NaZrS₂ (sodium zirconium sulfide) [No. 166], (112̄0)-oriented surface, d_slab = 5.4 Å | DFT (LDA) | density of states within about 0.2 eV of the Fermi level 0.307 states/eV per atom
HfFeGe (hafnium iron germanide) [No. 129], (001)-oriented surface, d_slab = 12.4 Å | DFT-HSE06 | density of states within about 0.2 eV of the Fermi level 0.346 states/eV per atom
Ti-Rh-Zn compound Ti₃RhZn₂ [No. 99] | HSE12s+SOC | density of states within about 0.2 eV of the Fermi level 0.436 states/eV per atom
Nb₃CrAl₂C₂ (niobium chromium aluminum carbide) [No. 156], (112̄0)-oriented surface, d_slab = 7.6 Å | DFT-PBEsol | density of states within about 0.2 eV of the Fermi level 0.682 states/eV per atom | spin polarisation near the Fermi level 2.81 % | largest spin moment on one atom 1.457 μB
YPdAs2 [P4/nmm], (101) surface, 11.1 Å film | DFT-r2SCAN | density of states within about 0.2 eV of the Fermi level 0.540 states/eV per atom
Ba₄GaO (barium gallium oxide) [No. 31], (100)-oriented surface, d_slab = 10.6 Å | DFT (LDA) | density of states within about 0.2 eV of the Fermi level 0.717 states/eV per atom
Ba-Sn-Bi compound Ba₂SnBi₂ [No. 127], (100)-oriented surface, d_slab = 8.4 Å | DFT-r2SCAN (remark: doubtful) | density of states within about 0.2 eV of the Fermi level 0.668 states/eV per atom
Ir3Ni [I4/mmm], (100) surface, 7.5 Å film | DFT-PBEsol | density of states within about 0.2 eV of the Fermi level 1.601 states/eV per atom
BaY₂S₃ (barium yttrium sulfide) [No. 164], (101̄0)-oriented surface, d_slab = 10.3 Å | DFT-r2SCAN | density of states within about 0.2 eV of the Fermi level 0.444 states/eV per atom
AlNbC₂ (aluminum niobium carbide) [No. 166], (101̄0)-oriented surface, d_slab = 9.0 Å | r2SCAN+SOC | density of states within about 0.2 eV of the Fermi level 0.308 states/eV per atom
Sr-Cu-Al compound Sr₂Cu₃Al₆, (101̄0) thin film, ca. 13 Å thick, in the ordered crystal's own setting, outermost Cu sites occupied by Au | MGGAC | density of states within about 0.2 eV of the Fermi level 0.353 states/eV per atom
Cr-Ir compound CrIr [No. 51] | DFT-r2SCAN | density of states within about 0.2 eV of the Fermi level 0.828 states/eV per atom
Cs₂PdAuO₄ (cesium palladium gold oxide) [No. 38], (010)-oriented surface, d_slab = 13.0 Å | BEEF-vdW | density of states within about 0.2 eV of the Fermi level 0.750 states/eV per atom
U-Pt compound UPt₃ [No. 194] | DFT-r2SCAN | density of states within about 0.2 eV of the Fermi level 1.064 states/eV per atom | spin polarisation near the Fermi level 76.53 % | largest spin moment on one atom 1.726 μB [experimental value: ordered moment = 0.02 μB (for U, neutron scattering)]
Nb [No. 227], (111)-oriented surface, d_slab = 15.4 Å | vdW-DF2 (remark: doubtful) | density of states within about 0.2 eV of the Fermi level 1.004 states/eV per atom
Hf₂Te₃ (hafnium telluride) [No. 11] | DFT (LDA) (remark: doubtful) | density of states within about 0.2 eV of the Fermi level 0.364 states/eV per atom
Hf₄ZnInC₂ (hafnium zinc indium carbide) [No. 187], (112̄0)-oriented surface, d_slab = 4.9 Å | DFT-HSE06 | density of states within about 0.2 eV of the Fermi level 0.540 states/eV per atom
Y₆BiSe₅ (yttrium bismuth selenide) [No. 12], (010)-oriented surface, d_slab = 6.1 Å | BEEF-vdW | density of states within about 0.2 eV of the Fermi level 0.722 states/eV per atom
Pd₄BiAs₃ (palladium bismuth arsenide) [No. 44], (010)-oriented surface, d_slab = 12.0 Å | HSE12s | density of states within about 0.2 eV of the Fermi level 0.446 states/eV per atom
Ta₂BSe₂ [No. 166], ultrathin sheet, number of layers: 1 | DFT (LDA) | density of states within about 0.2 eV of the Fermi level 0.365 states/eV per atom
Sn₄PSe₃ [No. 139], (100)-oriented surface, d_slab = 8.7 Å | HISS | density of states within about 0.2 eV of the Fermi level 0.147 states/eV per atom
Nb-W-Mo compound NbW₂Mo₈ [No. 12], (100)-oriented surface, d_slab = 11.2 Å | DFT-HSE06 | density of states within about 0.2 eV of the Fermi level 0.531 states/eV per atom
Rh-Co-Pt compound RhCo₂Pt [No. 119], (100)-oriented surface, d_slab = 5.5 Å | DFT-HSE06 | density of states within about 0.2 eV of the Fermi level 0.354 states/eV per atom | largest spin moment on one atom 2.474 μB
TaSiC2 [Cm], (010) surface, 8.1 Å film | DFT-PBEsol | density of states within about 0.2 eV of the Fermi level 0.420 states/eV per atom
Y₆BSe₃S₂ [No. 12], (010)-oriented surface, d_slab = 17.6 Å | MVS | density of states within about 0.2 eV of the Fermi level 0.376 states/eV per atom
CaIr2Sn2 [P4/nmm] | DFT-PBEsol | density of states within about 0.2 eV of the Fermi level 0.453 states/eV per atom
Mg-Pd-Ga compound Mg₂Pd₂Ga₃ [No. 12], (001)-oriented surface, d_slab = 6.2 Å | DFT-PBEsol | density of states within about 0.2 eV of the Fermi level 0.864 states/eV per atom
ZrPdIn2 [Cmcm] | r2SCAN-L | density of states within about 0.2 eV of the Fermi level 0.584 states/eV per atom
Y-Ni-Au compound YNiAu [No. 14], (001)-oriented surface, d_slab = 6.8 Å | DFT-r2SCAN | density of states within about 0.2 eV of the Fermi level 0.619 states/eV per atom
Y-Cu-Pb compound YCuPb [No. 186], (101̄0)-oriented surface, d_slab = 11.8 Å | DFT-r2SCAN | density of states within about 0.2 eV of the Fermi level 0.446 states/eV per atom
Zr₂SSe₂Te [No. 8] | rev-vdW-DF2 | density of states within about 0.2 eV of the Fermi level 0.098 states/eV per atom
La₂RhAl₄Ge₂ (lanthanum rhodium aluminum germanide) [No. 139] | N12 | density of states within about 0.2 eV of the Fermi level 0.513 states/eV per atom